Computed values

beryllium silver tin selenide BeAg2SnSe4 [I-42m], +2% biaxial strain in the (001) plane
functional: SCAN+rVV10
density of states within about 0.2 eV of the Fermi level: 0.059 states/eV per atom

GeSiC2 [R3m], at 4.5 GPa
functional: GFN1-xTB (tight binding)
volume: 12.2 Å³ per atom

dolomite (CaMgC2O6)
functional: rVV10
electron effective mass: 1.85 electron masses

Ba2RuZnN [P4/mmm]
functional: r²SCAN
elastic constant C33: 269.3 GPa
elastic constant C44: 20.55 GPa
Poisson's ratio (Hill average): 0.287
longitudinal speed of sound in a polycrystal: 4.063 km/s
transverse speed of sound in a polycrystal: 2.221 km/s
elastic Debye temperature: 251.6 K

intermetallic MnGa4 [Im-3m], +4.5% shear strain between [110] and [001]
functional: HISS
remark: not the ground state
density of states within about 0.2 eV of the Fermi level: 0.337 states/eV per atom
spin polarisation near the Fermi level: 20.56 %
largest spin moment on one atom: 3.129 μB
measured: MnGa4 (Im-3m): ordered moment 0.8 μB (for Mn, at 1.5 K, by neutron powder diffraction, on a polycrystal)

BeCdGe2As4 [I-4]
functional: EV93
hole mass (harmonic mean over directions): 0.143 m_e

AgCuS [Cmcm], -1% biaxial strain in the (001) plane
functional: HSE
calculated band gap: 0.65 eV
measured: unstrained AgCuS (room-temperature orthorhombic (beta), Cmc21): band gap 0.9 eV (optical diffuse reflectance)

HfWO5 [Cm]
functional: HSE
calculated band gap: 2.16 eV

orthoenstatite magnesium metasilicate, +4.5% shear strain between [010] and [001]
functional: rVV10
calculated smallest direct gap: 4.702 eV
measured: unstrained MgSiO3 (enstatite, Pbca): band gap 8.8 eV (300 K, normal-incidence specular reflectance)

AgZn2AlSe4 [Pm]
functional: revM11
calculated band gap: 5.75 eV

TiSe2 [R-3m], at 4 GPa
functional: HSE06+D3(BJ)
volume: 20.6 Å³ per atom
measured: TiSe2 (P-3m1) at ambient pressure: volume 21.80 Å³/atom (diffraction)

CoPt [Pnma]
functional: PBEsol+DMFT
largest lasting moment of a d shell in the paramagnet: 1.290 μB
largest instantaneous moment of a d shell: 1.809 μB
mass enhancement of the quasiparticles: 2.649

C7H8O2Se [P-1]
functional: GGA-PBEsol
remark: doubtful: it includes the strain energy of another functional's geometry
formation energy: -0.18 eV per atom

NiCu6Zn [P4/mmm], +1.5% biaxial strain in the (001) plane
functional: GGA-PBEsol
calculated band gap: 0.00 eV

intermetallic NbMoGa6 [P4/mmm], on the lattice of NbMoAl6
functional: r²SCAN
elastic constant C13: 72.20 GPa
elastic constant C33: 281.2 GPa
elastic constant C44: 87.53 GPa
largest spin moment on one atom: 0.799 μB
Poisson's ratio (Hill average): 0.245
longitudinal speed of sound in a polycrystal: 5.587 km/s

CuAlSiO4 [I-4]
functional: r²SCAN
bulk modulus: 97 GPa

tantalum nickel silicide Ta2NiSi3 [Fmmm]
functional: r²SCAN
density: 9.870 g/cm³
mean distance to the nearest neighbour: 2.329 Å
lattice constant a: 6.682 Å
lattice constant b: 7.777 Å
lattice constant c: 13.08 Å
mean distance from the Ta site to its 12 nearest neighbours: 2.775 Å

Ga2BiSbO8 [Immm]
functional: r²SCAN
volume: 11.3 Å³ per atom

intermetallic Rh4CuAl3 [R-3m], +0.5% uniaxial strain along [1-100]
functional: GGA-PBEsol
density of states within about 0.2 eV of the Fermi level: 0.368 states/eV per atom
energy relative to the unstrained cell: 0.267 meV/atom
uniaxial stress, positive in tension: 1.361 GPa

chalcopyrite AGSe, +3.38% shear strain between [001] and [110]
functional: GGA-PBEsol
calculated band gap: 0.22 eV
measured: unstrained AgGaSe2 (I-42d): band gap 1.8 eV (powder, optical band gap)

CaClI [C2/m]
functional: PBEsol+D3(BJ)
bulk modulus: 22 GPa

CuCrO2 [P63/mmc], spins up-up-down-down
functional: WC
largest spin moment on one atom: 2.662 μB
energy relative to the parallel start: -1.541 meV per Cr atom
measured: CuCrO2 (R-3m): ordered moment 2.8 μB (for Cr, give or take 0.2, the largest moment of an elliptical helix, at 5 K, by neutron diffraction, on a single crystal)

intermetallic Fe7Ni [Pmmm], -0.75% biaxial strain in the (001) plane
functional: GGA-PBEsol
density of states within about 0.2 eV of the Fermi level: 1.189 states/eV per atom
spin polarisation near the Fermi level: -10.06 %
largest spin moment on one atom: 2.527 μB
energy relative to the unstrained cell: 1.488 meV/atom
mean in-plane stress, positive in tension: -2.804 GPa

LiO2I [Cmcm]
functional: DFT-LDA
remark: doubtful: it relaxed to a cell whose proportions differ from the given one's by over 8%
bulk modulus: 58 GPa

BaAgTeF [P4/nmm], on the lattice of EuAgTeF
functional: WC
calculated band gap: 1.54 eV

C3H5Br5NNb [Pna21]
functional: rVV10
bulk modulus: 12 GPa

intermetallic LiZnIn2 [R-3m]
functional: HSE
formation energy: -0.08 eV per atom

BeCd6Te7 [R3], on the lattice of BeHg6Te7
functional: WC
calculated band gap: 0.90 eV

C40 chromium disilicide, -1.5% biaxial strain in the (0001) plane
functional: r²SCAN
volume: 11.3 Å³ per atom
measured: unstrained CrSi2 (P6422): volume 12.02 Å³/atom (diffraction)

Ti2Au2AlGa [P-4m2]
functional: HSE
elastic constant C33: 184.5 GPa
elastic constant C44: 78.58 GPa
Poisson's ratio (Hill average): 0.309
longitudinal speed of sound in a polycrystal: 4.910 km/s
transverse speed of sound in a polycrystal: 2.583 km/s
elastic Debye temperature: 325.5 K

intermetallic Fe7Pd [Pmmm]
functional: MACE-MPA-0 (machine-learned potential)
shear modulus (Hill average): 81.01 GPa
Young's modulus (Hill average): 211.6 GPa
Poisson's ratio (Hill average): 0.306
longitudinal speed of sound in a polycrystal: 5.910 km/s
transverse speed of sound in a polycrystal: 3.125 km/s
elastic Debye temperature: 448.8 K

Ge5S6 [R-3m]
functional: rev-vdW-DF2
density of states within about 0.4 eV of the Fermi level: 0.386 states/eV per atom